Computed values

DFT-r2SCAN predicts that TaGdCa$_2$O$_6$ double perovskite has a volume of 13 Å³/atom.
DFT-r2SCAN predicts that In$_2$P$_3$N$_7$ in Cmc2$_1$ has a density of 4.53 g/cm³, an energy above competing phases of 201 meV/atom and a cohesive energy of 4.28 eV/atom.
DD-r²SCANH with spin-orbit coupling predicts that Nb$_6$Mg$_3$O$_{11}$ in P$\bar{3}$m1 has a calculated band gap of 1.4 eV.
DFT-r2SCAN gives CrMgN$_2$ in P6$_3$/mmc a shear modulus of 196 GPa and a Young's modulus of 448 GPa.
DFT-r2SCAN predicts that HfCa$_2$SiO$_6$ in P2$_1$/c has a calculated band gap of 5.5 eV.
DFT-HSE06 predicts that α-cuprous tetrachloroaluminate has a volume of 27 Å³/atom. When CuAlCl4 (Pna21) is measured, the volume is 25.06 Å³/atom (293 K, diffraction).
r²SCAN+U+rVV10 predicts that the (100) surface of Cs2W2O7 in P21212 has an ionization energy of 4.9 eV.
r²SCAN+rVV10 predicts that Nb2PdS4 in R-3m has a shear modulus of 35 GPa and a Young's modulus of 90 GPa.
DFT-r2SCAN gives KGdC$_2$O$_6$ in C2/c a bulk modulus of 57 GPa.
r²SCAN+U+rVV10 predicts that β-copper divanadate in C2/c has a volume of 13 Å³/atom. In experiments on it, the volume is 13.30 Å³/atom (diffraction).
DFT-r2SCAN predicts that La$_9$BaGe$_2$S$_8$ in P4/nmm has a net moment of 0.0 μB/atom.
HSE06, as a correction to r²SCAN+rVV10 predicts that the (001) facet of MoWO$_6$ in P2$_1$/m has an ionisation energy by HSE06 of 9.65 eV and an electron affinity by HSE06 at the most stable face of 6.76 eV.
DFT-r2SCAN gives Zr$_2$Y$_{17}$N$_{21}$ in I4/mmm an energy of formation of -1.7 eV/atom.
DFT-r2SCAN predicts that Si3As4O12 in I-43d has a density of 3.52 g/cm³, an energy above competing phases of 43 meV/atom and a cohesive energy of 5.19 eV/atom.
DFT-HSE06 predicts that a neutral oxygen-site vacancy in orthorhombic perovskite yttrium indate has a change of the net moment by a vacancy of 0.00 μB.
DFT-r2SCAN gives Pa$_3$LiO$_8$ in I4/mmm a bulk modulus of 191 GPa.
DFT-PBEsol predicts that Zr$_3$Sc$_7$K$_3$Se$_{15}$ in Cm has a net moment of 0.0 μB/atom.
r²SCAN+rVV10 predicts that Sn$_3$InCd$_3$Ag$_8$GdTe$_{12}$S$_4$ in Pm (remark: the magnetic order is undecided) has a largest atomic moment of 6.98 μB, a magnetisation of 0.08 T and a lead of parallel spins over the best other order of -1 meV per magnetic atom.
DFT-r2SCAN gives Ni3CuN in Pm-3m (no spin) a density of 8.33 g/cm³, a cohesive energy of 4.54 eV/atom and a states at Fermi level of 1.121 per eV per atom.
G₀W₀@r²SCAN gives NaTlF4 in P4/mmm a calculated band gap by G0W0 of 5.12 eV.
DFT-r2SCAN predicts that Hf$_9$C$_6$Sb$_2$ in C2/m has a volume of 16 Å³/atom.
DFT-r2SCAN gives WBe$_3$O$_4$N$_4$F$_4$ in Pna2$_1$ a hole self-trapping energy of 0.71 eV and a depth of the self-trapped hole's level of 1.83 eV.
the Bethe-Salpeter equation (on r²SCAN's bands) gives Rb5Ti4O6F9 in P63/mmc a binding energy of the lowest singlet exciton by the Bethe-Salpeter equation of 1.413 eV, a height of the first bright exciton above the lowest singlet of 53 meV, a separation of the lowest singlet from the first that isn't dark of 53 meV, a total oscillator strength of the first bright exciton of 4.56 per nm³, a best-polarised oscillator strength of the first bright exciton of 6.8 per nm³ and a height of the lowest singlet exciton above the lowest triplet of 80.2 meV.
r²SCAN+rVV10 predicts that cubic strontium titanium trioxide in Pm$\bar{3}$m (face: (1 0 0), rich: Sr) has a surface energy of the lowest termination of (100) at the Sr-rich limit of 0.88 J/m².